First-principles data

## Be1 Co1 Zr4 [I422]
r2SCAN results
average volume per atom: 18.0 Å³/atom

## Au1 Na1 Se2 [P2_1/c]
r2SCAN+rVV10 results
average volume per atom: 23.6 Å³/atom
experimental value: volume 23.74 Å³/atom (diffraction)